Simulation summary

1. HgZn2Be7Te10 [C2, monoclinic], (101)-oriented surface: r²SCAN+rVV10 VBM depth below vacuum 5.39 eV
2. 3R-MoTe2 [R3m]: HSE06 calculated smallest valence-to-conduction band separation at the same k-point 1.48 eV, calculated band gap in the presence of spin-orbit coupling 1.19 eV; vs measured: MoTe2 (2H, P63/mmc): band gap = 1.0 eV; MoTe2 (P63/mmc): smallest direct gap = 1.06 eV (roughly, as the A exciton's energy, at an unstated temperature, by spectroscopic ellipsometry, on exfoliated multilayer flakes)
3. ZrSn3O8 [P2/m, monoclinic], temperature: 300: r²SCAN κph ∥ c (300 K, BTE, r2SCAN) 27.10 W m-1 K-1
4. Pd5Si3 [Amm2, orthorhombic], (102)-oriented surface: r²SCAN surface energy 1.23 J/m2